inverse trirutile O6V2W by MS-B86bl → DOS within ~0.4 eV of E_F 0.335 states/eV per atom, spin polarization P close to the Fermi level 86.70 %, highest spin magnetic moment among all atomic sites 1.701 Bohr magnetons [observed: ordered moment 0.9 μB (for V, neutron powder diffraction)]
FeNiZn2 intermetallic (P4/mmm) by r2SCAN → DOS within ~0.4 eV of E_F 0.490 states/eV per atom, spin polarization P close to the Fermi level -37.71 %, highest spin magnetic moment among all atomic sites 2.817 Bohr magnetons
La2Zn5Sn intermetallic (P21/m), Y atom occupying a La lattice site (Y_{La}) (15-fold site), 1 in 8 by rev-vdW-DF2 → DOS within ~0.4 eV of E_F 0.464 states/eV per atom
GaGeN2Ti4 (P-6m2), Pb atom occupying a Ga lattice site (Pb_{Ga}), 1 in 4 by HSE06 → DOS within ~0.4 eV of E_F 0.382 states/eV per atom
Ti6In2N (titanium indium nitride) (P4/mmm), Sn atom occupying an In lattice site (Sn_{In}), 1 in 8 by PBEsol → DOS within ~0.4 eV of E_F 1.161 states/eV per atom
Nb9Se2Te16 (P1), close pair by SCAN+rVV10 → DOS within ~0.4 eV of E_F 0.425 states/eV per atom
BiGaInSb (I212121) by v2-sregTM → DOS within ~0.4 eV of E_F 0.076 states/eV per atom
AgAs6AuCa4Cu8 (I-42m) by MS-PBEl → DOS within ~0.4 eV of E_F 0.300 states/eV per atom
Mg4MnNi7 intermetallic (P2/m), far pair by HISS → DOS within ~0.4 eV of E_F 0.298 states/eV per atom, highest spin magnetic moment among all atomic sites 4.027 Bohr magnetons
La5PdCu2 intermetallic (Fmmm), Au atom occupying a Pd lattice site (Au_{Pd}), 1 in 4 by OFR2 → DOS within ~0.4 eV of E_F 1.242 states/eV per atom
Nb4MoGe3 (niobium molybdenum germanide) (C2/c) by PBEsol → DOS within ~0.4 eV of E_F 0.577 states/eV per atom
Nb4Ru5Zn intermetallic (P4/mmm), neutral vacant Zn site (Va_{Zn}), 40-atom cell by r2SCAN → DOS within ~0.4 eV of E_F 0.913 states/eV per atom
TaNbMo2C2 (P3m1) by HSE12s → DOS within ~0.4 eV of E_F 0.305 states/eV per atom
MnRuFeAl intermetallic (R3m) by HSE06 → DOS within ~0.4 eV of E_F 0.412 states/eV per atom, spin polarization P close to the Fermi level -19.72 %, highest spin magnetic moment among all atomic sites 3.881 Bohr magnetons
La3InSn3 (P-1), neutral La vacancy (8-fold site), 28-atom cell by r2SCAN+SOC → DOS within ~0.4 eV of E_F 0.606 states/eV per atom
fluorite-type Al2Pt (Fm-3m), Mg atom occupying an Al lattice site (Mg_{Al}), 1 in 16 by PBEsol → DOS within ~0.4 eV of E_F 0.387 states/eV per atom
Sr2LaMg3Pd6Hg3 (F222) by mBEEF → DOS within ~0.4 eV of E_F 0.403 states/eV per atom
Sc4RhPd3 (P4/mmm), In substituting for Pd (next to 6 Pd and 8 Sc), 1 in 12 by r2SCAN+rVV10 → DOS within ~0.4 eV of E_F 0.623 states/eV per atom
Mo2PtAl9 (R3) by HISS → DOS within ~0.4 eV of E_F 0.288 states/eV per atom
YZnGa5 intermetallic (P4/mmm), Sn atom occupying a Ga lattice site (Sn_{Ga}) (11-fold site), 1 in 20 by PBEsol → DOS within ~0.4 eV of E_F 0.361 states/eV per atom
Ti3IrO (Cmcm), (110) surface, 11.4 Å film by BLYP → DOS within ~0.4 eV of E_F 0.898 states/eV per atom
L12 Pd3V, Mo atom occupying a vanadium lattice site (Mo_{V}), 25% Mo by WC (remark: doubtful: the average over energy may be far from the value at the Fermi level itself, and can even change the other way) → DOS within ~0.4 eV of E_F 0.987 states/eV per atom, spin polarization P close to the Fermi level 71.98 %
Sr2ScPt4Zn3 intermetallic (P-4m2), neutral vacant Sc site (Va_{Sc}), 40-atom cell by HSE06 → DOS within ~0.4 eV of E_F 0.310 states/eV per atom
HfTi3P2 (hafnium titanium phosphide) (I4mm), neutral vacant P site (Va_{P}) (next to 4 Hf and 5 Ti), 30-atom cell by r2SCAN → DOS within ~0.4 eV of E_F 0.651 states/eV per atom